Computed values

## GeO2 (No. 20), biaxial ε_∥ = +2%, (001) plane
DFT (PBEsol) results
remark: doubtful
hole effective mass m_h* harmonically averaged over directions: 4.375 m0

## cubic HfO2, at 9 gigapascals
MS2 results
hole effective mass m_h* harmonically averaged over directions: 0.697 m0

## BaPbZr2O6 (Pmm2)
DFT (r2SCAN) results
remark: doubtful
hole effective mass m_h* harmonically averaged over directions: 1.711 m0

## rhombohedral Al4C3, biaxial ε_∥ = +1.5%, (0001) plane
DFT (r2SCAN) results
hole effective mass m_h* harmonically averaged over directions: 0.704 m0

## HfGeO4 (No. 13)
DFT (PBEsol) results
remark: doubtful
hole effective mass m_h* harmonically averaged over directions: 2.463 m0

## Na3AsSe3 (No. 198), biaxial ε_∥ = -1.2%, (001) plane
DFT-LDA results
remark: doubtful: the k-points may have missed a band edge, or a crossing of bands
hole effective mass m_h* harmonically averaged over directions: 1.817 m0

## ordered W0.25Mo0.75SeTe (No. 44), biaxial ε_∥ = +2.25%, (010) plane
rVV10 results
hole effective mass m_h* harmonically averaged over directions: 1.127 m0
mean biaxial stress (tension positive): 3.327 GPa

## Pb2ScTaO6 (No. 38)
LDA+U results
hole effective mass m_h* harmonically averaged over directions: 0.533 m0

## B4 ZnO
DFT-LDA results
hole effective mass m_h* harmonically averaged over directions: 0.454 m0
G_H: 43.55 GPa
Hill Young's modulus E_H: 119.9 GPa
elastic stiffness c11: 223.2 GPa
elastic stiffness c12: 139.1 GPa
experiment: hole mass 0.59 m_e (overall value), shear modulus 47 GPa, Young's modulus 124 GPa (298 K), C11 209.7 GPa (single crystal, 300 K), C12 121.1 GPa (zincite, single crystal, 298 K)

## fluorite-type SrF2
rev-vdW-DF2 results
remark: doubtful
hole effective mass m_h* harmonically averaged over directions: 2.211 m0

## CrBr2 (No. 2), biaxial ε_∥ = +1%, (001) plane
PBE+D3(BJ) results
hole effective mass m_h* harmonically averaged over directions: 2.229 m0
maximum local spin moment: 3.391 μ_B
strain energy per atom: 0.686 meV per atom
mean biaxial stress (tension positive): 0.562 GPa

## ordered In0.5Ga0.5AlO3 (No. 146)
DFT (PBE) results
remark: doubtful
hole effective mass m_h* harmonically averaged over directions: 1.700 m0

## ordered BaZr0.5Ti0.5O3 (No. 225)
DFT (PBEsol) results
remark: doubtful
hole effective mass m_h* harmonically averaged over directions: 1.139 m0

## YInF6 (No. 123), biaxial ε_∥ = -1.5%, (110) plane
r2SCAN+SOC results
remark: doubtful
hole effective mass m_h* harmonically averaged over directions: 3.430 m0

## Sc2GaIn3N6 (No. 8), biaxial ε_∥ = -1%, (100) plane
DFT (PBE) results
remark: doubtful
hole effective mass m_h* harmonically averaged over directions: 0.497 m0

## GaAl2P3 (No. 44)
r2SCAN+rVV10 results
hole effective mass m_h* harmonically averaged over directions: 0.318 m0

## Al3PAs2 (No. 44), under uniaxial strain of +2% in the [010] direction, other dimensions fixed
DFT-LDA results
hole effective mass m_h* harmonically averaged over directions: 0.266 m0
strain energy per atom: 3.849 meV per atom
uniaxial normal stress (compression negative): 2.821 GPa

## Ga5P2As2Sb (Cm)
GLLB-SC results
remark: doubtful
hole effective mass m_h* harmonically averaged over directions: 0.150 m0

## LuTaO4 (No. 115)
DFT (PBE) results
hole effective mass m_h* harmonically averaged over directions: 1.455 m0

## SnSi5Ge6 (No. 5), biaxial ε_∥ = +2%, (010) plane
GFN1-xTB (tight binding) results
remark: doubtful: the gap is so narrow that the bands may be inverted
hole effective mass m_h* harmonically averaged over directions: 0.175 m0

## ordered ZnS0.4Se0.4Te0.2 (No. 119)
SCAN results
remark: doubtful
hole effective mass m_h* harmonically averaged over directions: 0.340 m0

## SiGeO4 (P1)
DFT (r2SCAN) results
remark: doubtful
hole effective mass m_h* harmonically averaged over directions: 5.616 m0

## ordered Sc0.6Ga0.2Al0.2N (No. 107), +1.5% (001) biaxial strain, out-of-plane dimension fixed
DFT (r2SCAN) results
hole effective mass m_h* harmonically averaged over directions: 0.346 m0
strain energy per atom: 6.933 meV per atom
mean biaxial stress (tension positive): 7.029 GPa

## Sc3InN4 (Cmmm), +2.4% biaxial strain in the (001) plane
DFT (PBEsol) results
hole effective mass m_h* harmonically averaged over directions: 0.349 m0
strain energy per atom: 17.72 meV per atom
mean biaxial stress (tension positive): 9.943 GPa

## Ba3HfTi2O9 (No. 35)
DFT (PBE) results
hole effective mass m_h* harmonically averaged over directions: 1.149 m0

## GeS, sheet, -1.2% biaxial strain in its plane
DFT (PBEsol) results
hole effective mass m_h* harmonically averaged over directions: 0.156 m0
strain energy per atom: 2.724 meV per atom
avg. in-plane σ_2D (tension > 0): -0.930 N/m

## InGa3S4 (P3m1), on the lattice of InGa3Se4
r2SCAN+D3(BJ) results
hole effective mass m_h* harmonically averaged over directions: 0.719 m0

## NaSrIn3P4 (No. 215)
DFT (PBEsol) results
hole effective mass m_h* harmonically averaged over directions: 0.171 m0
G_H: 11.54 GPa
Hill Young's modulus E_H: 32.09 GPa
elastic stiffness c11: 70.95 GPa
elastic stiffness c12: 37.64 GPa

## ordered Mg0.5Zn0.5SiAs2 (No. 82), under uniaxial strain of -1.2% in the [110] direction
DFT (PBEsol) results
hole effective mass m_h* harmonically averaged over directions: 0.188 m0
strain energy per atom: 0.912 meV per atom
uniaxial normal stress (compression negative): -1.066 GPa

## MgCdHg2Te4 (Pmm2), -1.5% uniaxial strain along [001]
DFT (PBE) results
remark: doubtful: the gap is so narrow that the bands may be inverted
hole effective mass m_h* harmonically averaged over directions: 0.067 m0

## brizziite (NaSbO3)
DFT-LDA results
remark: doubtful
hole effective mass m_h* harmonically averaged over directions: 4.524 m0

## Sc2Ge2Te5 (No. 164), biaxial ε_∥ = -1%, (0001) plane
rVV10 results
hole effective mass m_h* harmonically averaged over directions: 0.759 m0
strain energy per atom: 1.523 meV per atom
mean biaxial stress (tension positive): -0.826 GPa